hybrid DFT (HSE06) gives a neutral vacancy on the O sublattice (V(O)) (next to 2 Cr and 1 Mn) in MnCr2TeO8 (Cmmm, #65) (calculated in a cell of 24 atoms) (remark: not the ground state) an average DOS within approximately ±0.4 eV of the Fermi level of 0.026 states/eV per atom, a spin polarization near the Fermi level of -73.11 %, a net spin magnetization integrated over the cell of 18 Bohr magnetons and a highest spin moment of any atom of 3.306 Bohr magnetons. Experiment gives undoped TeO2 (P41212) an optical gap of 3.5 eV. hybrid DFT (HSE06) gives P substituting for O in α-TeO2 (P41212) (3.12% P) (remark: doubtful) a calculated largest spacing between adjacent energy levels near the Fermi level of 1.561 eV. OFR2 gives a Zn substitutional on Ir (Zn(Ir)) (8-fold site) in Ir2PtNiAl4 (P4mm, #99) (1 in every 8 substituted) (remark: doubtful: it includes the strain energy of another functional's geometry) a substitutional energy of 2.10 eV. PBEsol+D3(BJ) predicts that a (110) slab of Mg3Zn2In (P4/mmm, #123) (9.2 Å thick film) has a work function of 3.81 eV. r²SCAN+D4+SOC predicts that a P substitutional on Te (P(Te)) in CuAlSeTe (Cc, #9) (1 in every 10 substituted) (remark: doubtful: it includes the strain energy of another functional's geometry) has a substitutional energy of 0.49 eV. MS-B86bl predicts that an O substitutional on N (O(N)) (next to 2 Fe) in Ac2FeN3 (Immm, #71) (1 in every 18 substituted) (remark: doubtful) has a net spin magnetization integrated over the cell of 0.002 Bohr magnetons and a highest spin moment of any atom of 2.438 Bohr magnetons. hybrid DFT (HSE06) gives the (010) surface of AuSn3Sb (P21/c) (6.7 Å film) an average DOS within approximately ±0.2 eV of the Fermi level of 0.277 states/eV per atom. Measurements on GdPt2Si2 (P4/nmm) find a volume of 17.17 Å³/atom (diffraction). DFT-PBEsol predicts that GdPt2Si2 (P4/nmm, #129) has a volume of 17.0 A^3/atom. DFT (r2SCAN) gives a (100) slab of ScIn4N5 (I4/m, #87) (7.3 Å thick film) (remark: doubtful: the cells may differ in a second way, such as a distortion that only some of them made, so their differences needn't come from the stated change) a surface energy σ of 1.06 J/m^2. AM05 gives CuNiV2O7 (Cc, #9) (remark: doubtful: it includes the strain energy of another functional's geometry) an enthalpy of mixing ΔH_mix from the C2/c end members Cu2V2O7 and Ni2V2O7 of 3.886 meV/atom. MACE-MPA-0 (machine-learned potential) predicts that Mo2GeSi3 (P4mm, #99) has a c44 of 144.8 GPa, a νH of 0.207, a longitudinal sound speed in the polycrystalline material of 7.909 km/s, a shear sound speed (polycrystalline) of 4.808 km/s and a θD^el of 656.4 K. DFT-PBEsol predicts that a (11-20) slab of NiAgCu2 (R-3m, #166) (3.9 Å thick film) has a net magnetization of 0.12 μB per atom.